InBiSe2 (R-3m); r2SCAN; cell volume per atom 28.7 Å³/atom
trigonal Sr2Ag2PBi (P3m1); PBEsol; N(E) within ~0.4 eV of EF 0.172 states/eV per atom
ZrNi2SiGe (P4/mmm), 2 + 2 superlattice; SevenNet-l3i5 (machine-learned potential); isotropic shear modulus μ (Hill approximation) 42.45 GPa; Hill-averaged Young's modulus 116.8 GPa; Poisson's ratio (Voigt–Reuss–Hill average) 0.376; longitudinal sound velocity vl (polycrystalline) 5.485 km s⁻¹; polycrystalline shear wave velocity 2.448 km s⁻¹; θD^el 337.2 K
monoclinic Pt2Ge2TeSe (P2_1), 4 + 4 superlattice; r2SCAN; calculated band gap 0.52 eV
LaYCd6 (P4/mmm), 1 + 1 superlattice; AM05; N(E) within ~0.4 eV of EF 0.363 states/eV per atom
ZnCd5SeSTe4 (P3m1), 2 + 2 superlattice; vdW-DF-C09 (remark: doubtful: the gap is so narrow that the bands may be inverted); me* 0.06 mₑ
hexagonal chromium diarsenide (CrAs2) (P6_3/mmc); r2SCAN; unit cell dimension a 3.363 Å; c lattice constant 10.53 Å; D_calc 6.502 g/cc; mean distance to the closest neighbouring atom 2.403 Å; mean interatomic distance between chromium and its 6 nearest neighbouring atoms 2.403 Å
antiperovskite Ba3SnO (Pm-3m); PBEsol; cell volume per atom 31.3 Å³/atom [experiment: volume = 32.34 Å³/atom (diffraction)]
rhombohedral Mo2Ti2Nb3 (R-3m); r2SCAN; cell volume per atom 16.9 Å³/atom
monoclinic Y2SrS4 (P2/m); r2SCAN; cell volume per atom 27.2 Å³/atom
tetragonal CuKC2 (P4_2/mmc); HSE06; cell volume per atom 23.6 Å³/atom [experiment: volume = 22.92 Å³/atom (diffraction)]
hexagonal GaAlCu2O4 (P-6m2), 2 + 2 superlattice; PBEsol (remark: doubtful: two programs disagree under PBEsol); mh* (harmonic average over directions) 1.717 mₑ
tetragonal Cr8NbTaHf2 (P-4m2), 1 + 1 superlattice; WC (remark: doubtful: it includes the strain energy of another functional's geometry); formation energy per atom -0.11 eV/atom
tetragonal Mg2BaSb2 (I4/mmm); PBE0; median optical transition energy E_med 4.464 eV
tetragonal Cu2AgI2Br2 (P-42m), 2 + 2 superlattice; PBEsol; cell volume per atom 28.3 Å³/atom
monoclinic Ba2CPNIBr (Cm), 1 + 1 superlattice; MS2; formation energy per atom -1.28 eV/atom
tetragonal CdSrSb2 (P4/nmm); PBEsol+D3(BJ); cell volume per atom 26.5 Å³/atom
cubic dititanium carbide; PET-OMAD-S (machine-learned potential); cell volume per atom 13.0 Å³/atom
orthorhombic Cu2CaO3 (Pmmn); PBEsol; cell volume per atom 12.1 Å³/atom
inverse Heusler GaCoFe2; r2SCAN (remark: doubtful: two programs disagree under PBEsol); 589 nm reflectivity 60.64 %; index of refraction at 589 nm 3.011; extinction coefficient k at 589 nm 3.810
MgHfNbC (P2/m), 1 + 1 superlattice; r2SCAN+SOC; N(E) within ~0.4 eV of EF 0.541 states/eV per atom
tetragonal germanium diselenide (GeSe2) (I-42d); MVS; median optical transition energy E_med 5.761 eV
trigonal Rb3Cs3TeSe5 (P31m), 1 + 1 superlattice; WC (remark: doubtful); mh* (harmonic average over directions) 2.092 mₑ
tetragonal Ag2PdCdY4 (P4/mmm), 1 + 1 superlattice; PBEsol; cell volume per atom 22.9 Å³/atom